Simulation summary

[DFT-r2SCAN] tetragonal Lu2FeGa8 (P4/mmm): volumetric mass density = 8.46 g cm⁻³, E_hull (compound itself excluded from the hull) = 4 meV/atom, cohesive energy of the solid = 3.68 eV/atom, electronic DOS g(EF) = 0.32 per eV per atom
[DFT-r2SCAN] hexagonal YNi6Sn6 (P6/mmm): net magnetization = 0.00 μ_B/atom
[G0W0 from r2SCAN (with r2SCAN's spin-orbit coupling added)] BaTa2O6 (P-31m): calculated lowest direct G₀W₀ quasiparticle gap including SOC = 6.73 eV, calculated minimum direct gap minus fundamental gap from G0W0 with spin-orbit coupling = 0.17 eV
[DFT-HSE06] orthorhombic Tl2PbSb2O5 (Imm2): calculated band-gap energy = 1.62 eV
[r2SCAN+U] tetragonal Sr3TiTcO7 (I4mm): net magnetization = 0.00 μ_B/atom
[DFT-HSE06] monoclinic LuCu5S4 (P21/m): formation energy from the elements = -0.76 eV/atom
[r2SCAN0] tetragonal Ra2BeF6 (I4/mmm): calculated band-gap energy = 10.44 eV
[r2SCANh] tetragonal CsTaN2 (I-42d): calculated Eg^dir = 3.27 eV, volumetric mass density = 6.70 g cm⁻³; vs experiment: CsTaN2 (Fd-3m): band gap 2.2 eV (powder, diffuse reflectance)
[r2SCAN+rVV10] monoclinic MgV2O3 (C2/m): net magnetization = 0.00 μ_B/atom
[r2SCANh] monoclinic Ag3CuS2 (C2/m): calculated Eg^dir = 1.90 eV, volumetric mass density = 6.22 g cm⁻³, E_hull (compound itself excluded from the hull) = -1 meV/atom; vs experiment: Ag3CuS2 (I41/amd): optical gap 1.05 eV (at room temperature, by diffuse reflectance, on a powder); Ag3CuS2 (jalpaite, I41/amd): density 6.827 g/cm³ (X-ray density from cell)
[DFT-r2SCAN] rhombohedral SrBi2O4 (R-3m): average volume per atom = 19.6 Å3/atom
[DFT-r2SCAN] trigonal Nb2VO4 (P-3m1): average volume per atom = 11.4 Å3/atom
[DFT-PBE] triclinic Mn3S16 (P1): calculated band-gap energy = 0.16 eV
[rev-vdW-DF2] NaBa2Pt3 (R-3m): net magnetization = 0.00 μ_B/atom
[DFT-HSE06] monoclinic Na2LuYO4 (C2/c): calculated Eg^dir = 5.73 eV, volumetric mass density = 5.86 g cm⁻³, E_hull (compound itself excluded from the hull) = -1 meV/atom
[DFT-PBE] Rb2PbBr6 (Fm-3m): calculated band-gap energy = 0.31 eV
[DFT-r2SCAN] monoclinic LiFeF4 (C2): volumetric mass density = 3.71 g cm⁻³, E_hull (compound itself excluded from the hull) = 14 meV/atom, cohesive energy of the solid = 4.42 eV/atom
[DFT-HSE06] orthorhombic Na3InCl6 (Cmcm): calculated Eg^dir = 5.08 eV
[DFT-PBE] KSb(BF4)F3 (P3): average volume per atom = 20.7 Å3/atom
[DFT-r2SCAN] ThFe2P2 (P4/nmm): volumetric mass density = 8.78 g cm⁻³, E_hull (compound itself excluded from the hull) = 102 meV/atom, cohesive energy of the solid = 5.21 eV/atom, electronic DOS g(EF) = 0.44 per eV per atom
[HSEsol] BaSrI4 (P212121): average volume per atom = 43.1 Å3/atom
[DFT-HSE06] monoclinic YTi3N5 (Cm): calculated band-gap energy = 2.33 eV
[a learned potential, which relaxed it where DFT didn't] monoclinic AgCaSbO4 (P2/m): average atomic volume at the MLIP-relaxed geometry = 16.40 Å3/atom, formation energy ΔEf predicted by a machine-learned interatomic potential (MLIP) for its own relaxed structure = -1.781 eV/atom, ML-potential energy above competing phases at the potential's own optimised structure = 176 meV/atom
[G0W0 with the Bethe-Salpeter equation (from r2SCAN)] K2BeICl3 (P21): calculated Eg^opt (G0W0+BSE) = 6.31 eV, lowest direct exciton energy (G0W0+BSE) = 6.34 eV, calculated excitonic binding energy entering the optical bandgap = 1.01 eV
[DFT-PBE] orthorhombic HF (hydrogen fluoride) (Cmc21): calculated band-gap energy = 7.75 eV
[the RPA on formation and cohesion (on PBEsol's orbitals)] rhombohedral Ba3Y4O9 (R32): ΔEf^RPA = -3.45 eV/atom, atomisation energy per atom within the random phase approximation (RPA) = 6.14 eV/atom
[r2SCAN+rVV10] orthorhombic VOBr2 (vanadium(IV) oxybromide) (Imm2): average volume per atom = 21.1 Å3/atom
[r2SCAN+rVV10] orthorhombic Hg3Au2S4 (I222): formation energy from the elements = -0.15 eV/atom
[r2SCAN+rVV10] Pb2PdCl6 (P-1): volumetric mass density = 5.46 g cm⁻³, E_hull (compound itself excluded from the hull) = 44 meV/atom, cohesive energy of the solid = 3.23 eV/atom
[DFT-HSE06] Ba2TaMoO6 (Fm-3m): average volume per atom = 13.7 Å3/atom
[DFT-r2SCAN] Ca2BeAs2 (Cmce): calculated band-gap energy = 0.90 eV
[r2SCAN+U] cubic Cs2RbCoF6 (Fm-3m), species: H2O: negative of the reaction energy for H2O uptake = 0.64 eV per molecule, H2O uptake by weight in the first reaction step = 0.0 %